Simulation summary

Compound & Space group & System & Theory & Cell volume per atom [Å³/atom] & lab value \\
\hline
Sr2H4Se3S & Cm & - & rVV10 & 23.8 & - \\
AlMgY$_2$ & #123 & - & HSE12s & 25.4 & - \\
BCo$_2$ & #12 & - & r2SCAN+rVV10 & 8.7 & BCo2 (I4/mcm): volume = 8.85 Å³/atom (diffraction) \\
Al$_5$As$_6$In & #162 & -3% uniaxial strain along [1-100] & PET-OMat-S (machine-learned potential) & 19.4 & - \\